Crystal  Space group  System  measured  Functional  Remark  Result
Co  Fm-3m  Mn$_\text{Co}$ center, 6.25% Mn  -  PBEsol  -  near-Fermi-level density of states (DOS, window half-width ≈ 0.4 eV) 1.147 states/eV per atom; spin polarization P close to the Fermi level -48.27 %; net spin magnetic moment per cell 27.4 μB; highest spin magnetic moment among all atomic sites 2.670 μB
TiTaCN  R3m  B$_\text{C}$ center, 1 in 7  -  r²SCAN+SOC  -  near-Fermi-level density of states (DOS, window half-width ≈ 0.4 eV) 0.313 states/eV per atom
YRu$_{2}$Si$_{2}$  I4/mmm  V$_\text{Ru}^{×}$ center, 25-atom cell, from the pure elements  -  PET-OMat-S (machine-learned potential)  -  formation enthalpy 2.42 eV
Sn$_{3}$Se$_{4}$S$_{2}$  P-1  2D sheet, 1 layer  -  HSE06@PBE  -  computed band gap 1.80 eV
C14 Mg2Y  P63/mmc  (10-10) surface, 5.2 Å film  -  r2SCAN  -  near-Fermi-level density of states (DOS, window half-width ≈ 0.2 eV) 1.188 states/eV per atom
Ti  -  (0001) film, about 9 Å thick  -  PBEsol  -  unit-cell parameter a 2.900 Å; mean nearest-neighbour distance 2.708 Å; thickness t measured between outermost atomic centres 6.664 Å
Rb$_{3}$NbO$_{8}$  I-42m  V$_\text{Rb}^{×}$ center (8-fold site), 24-atom cell  -  PBE  -  net spin magnetic moment per cell 1 μB; highest spin magnetic moment among all atomic sites 0.072 μB
Co5 F5 Na1 O3  Cm  neutral H in an interstitial position (H_i), 28-atom supercell, elemental reference states  -  PBE  not the ground state  formation enthalpy -0.10 eV
NbP2  C2/m  neutral P vacancy (4-fold site), 36-atom cell, P-rich  -  PBE  doubtful: it includes the strain energy of another functional's geometry  formation enthalpy 2.81 eV
MoPtNi  Imm2  (100) surface, 6.7 Å film  -  RPBE  -  near-Fermi-level density of states (DOS, window half-width ≈ 0.2 eV) 1.093 states/eV per atom
alpha-CV$_{2}$  -  (010) surface, 8.6 Å film  -  PBE  -  mean nearest-neighbour distance 1.974 Å; geometric slab thickness excluding atomic radii 7.037 Å; minimum interatomic distance 1.930 Å
B4 MgO  -  (10-10) surface, 5.7 Å film  MgO (rocksalt, Fm-3m): electron affinity = 0.85 eV (300 K)  PBEsol  -  EA 2.63 eV
SnPtS2Se2  P3m1  -  -  PBE  -  computed occupied-unoccupied gap 0.172 eV
KCaCO$_{3}$F  -  (11-20)-cut slab, about 8 Å thick, with S for the outermost O  -  PBE+D4  -  ionization potential 5.53 eV
wollastonite (CaSiO$_{3}$)  P-1  B$_\text{Si}$ center (site 2 of 3), 1 in 6  -  MACE-MPA-0 (machine-learned potential)  -  energy of substitution 3.29 eV
GaAl$_{7}$  R-3m  (11-20) surface, 6.9 Å film  -  LDA  -  E$_{vac}$ − E$_{F}$ 4.23 eV
W$_{2}$Mo$_{2}$S$_{5}$Se$_{3}$  Cm  2D sheet, 2 layers  -  HSE06@PBE  -  computed minimum direct band gap 1.960 eV
Ga5AlN3P3  P3m1  O substituting for N (next to 3 Al and 1 Ga), 1 in 9  -  PBE  -  unit-cell parameter a 3.581 Å; cell length c 17.42 Å; ⟨d$_{NN}$⟩ (dopant site, 4-fold coordination) 2.221 Å; atomic volume change ΔΩ/Ω$_{0}$ 2.365 %
NiS  Fm-3m  -  NiS (rhombohedral, R3m): density = 5.5 g/cm³  PBEsol  -  unit-cell parameter a 4.655 Å; crystal density 5.978 g cm⁻³; mean nearest-neighbour distance 2.327 Å; minimum interatomic distance 2.327 Å
LiAgTa$_{2}$Te$_{6}$  C2/m  -  -  PBEsol  -  mean atomic volume 24.7 Å³/atom
In2Ga2Se3Te  Pm  -  -  PBEsol+D3(BJ)  -  computed minimum direct band gap 0.231 eV
ZnCdAl$_{4}$O$_{8}$  F-43m  Cd$_\text{Al}^{×}$ center, 28-atom cell  -  r2SCAN  -  highest spin magnetic moment among all atomic sites 0.153 μB
HfZr$_{2}$CN$_{2}$  P-3m1  -  -  PBEsol  -  mean atomic volume 12.0 Å³/atom
Rb$_{2}$KCrF$_{6}$  Fm-3m  -  volume = 17.14 Å³/atom (diffraction)  r2SCAN  -  mean atomic volume 17.1 Å³/atom